DFT results

Q: What does r2SCAN+rVV10 give for In₁₃P₁₁S₃ (10-10) [P3] (remark: may be polar)?
A: The surface energy is 0.75 J/m2.

Q: What does r²SCAN give for rutile-type ruthenium dioxide?
A: The calculated bandgap is 0.00 eV.
As measured, it has a band gap of 0 eV (a metal, no gap).

Q: What does r2SCAN+U give for Zn₂NiO₃ [P-3m1]?
A: The modulus of rigidity (G) is 82 GPa and the Young's modulus is 215 GPa.

Q: What does r²SCAN give for Mn₂FeIr [P4/mmm]?
A: The cell volume per atom is 13.2 A^3/atom.

Q: What does r2SCAN+U give for NiFe₂SiO₆ [Pna2₁]?
A: The total magnetic moment per atom is 0.20 μB/atom.

Task: estimate the r²SCAN result for Fe₅Si₃ [Cmmm].
Answer: cell volume per atom 10.4 A^3/atom
As measured, Fe5Si3 (P63/mcm) has a volume of 11.58 Å³/atom (diffraction).

Q: What does r2SCAN+U+rVV10 give for MnCrF₇ [P-1]?
A: The theoretical density is 3.92 g cm⁻³ and the energy relative to competing phases is 46 meV per atom.

Q: What does r²SCAN give for Ba₂Bi₂OSe₄ [Pnma]?
A: The cell volume per atom is 30.9 A^3/atom.

Task: estimate the r²SCAN result for MgSe [I-4] (no spin).
Answer: theoretical density 2.97 g cm⁻³ and cohesion energy 3.39 eV per atom
Measurements on MgSe (phase not stated) find a density of 4.21 g/cm³ and a cohesive energy of 662 kJ/mol (heats of formation).

Task: estimate the r²SCAN result for MnCoAs [Pnma].
Answer: enthalpy of formation -0.29 eV per atom

Task: estimate the r²SCAN result for W₄Si₃ [P4/nmm].
Answer: enthalpy of formation -0.18 eV per atom

Q: What does r2SCAN+DMFT at 600 K with a fixed double counting give for TaMnAl [Imma] (double counting: fixed, kelvin: 600)?
A: The magnetic-ion PDOS normalized to the total DOS at the poorer DMFT gap edge (0 when the gap is absent or determined by a wide band) is 0.00 %.

Q: What does r2SCAN+rVV10 give for FeCrTe₅ [Pmm2]?
A: The cell volume per atom is 26.6 A^3/atom.

Task: estimate the r²SCAN result for MgSc₂NbO₅N [P1].
Answer: cell volume per atom 11.5 A^3/atom

Q: What does HSE06 give for Cs₄CuAu₃Ge₄S₁₆ [Cmmm]?
A: The calculated minimum direct band gap is 1.98 eV and the calculated band gap with SOC is 1.89 eV.

Task: estimate the r2SCAN+U result for ZnNiO₂ [R-3m].
Answer: modulus of rigidity (G) 85 GPa and Young's modulus 225 GPa

Task: estimate the r²SCAN result for Mo₃GaC₂ [Pmm2].
Answer: cell volume per atom 12.1 A^3/atom

Task: estimate the r²SCAN result for ScAl2N3 [Imm2].
Answer: enthalpy of formation -1.76 eV per atom

Q: What does r²SCAN give for Sr₃RuSb₃ [P3m1]?
A: The cell volume per atom is 34.4 A^3/atom.

Q: What does the RPA on the rivals' mixture (on r2SCAN's orbitals) give for NbCr₂C₂ [P-3m1]?
A: The energy relative to the competing phase assemblage in the random-phase approximation is 77 meV per atom.

Q: What does r²SCAN give for yttrium monoxide [Fm-3m]?
A: The total magnetic moment per atom is 0.00 μB/atom.

Task: estimate the r²SCAN result for SrAl₂SiO₃N₂ [P2₁2₁2₁].
Answer: modulus of rigidity (G) 69 GPa and Young's modulus 176 GPa

Q: What does r2SCAN+U give for Pd₂VF₇ [P4₂/mnm]?
A: The enthalpy of formation is -2.04 eV per atom.

Q: What does r²SCAN give for gallium oxide [Cmc2₁]?
A: The theoretical density is 4.35 g cm⁻³ and the cohesion energy is 4.83 eV per atom.
As measured, Ga2O3 (C2/m) has a cohesive energy of 4.94 eV per atom (heats of formation). As measured, Ga2O3 (alpha, R-3c) has a density of 6.44 g/cm³.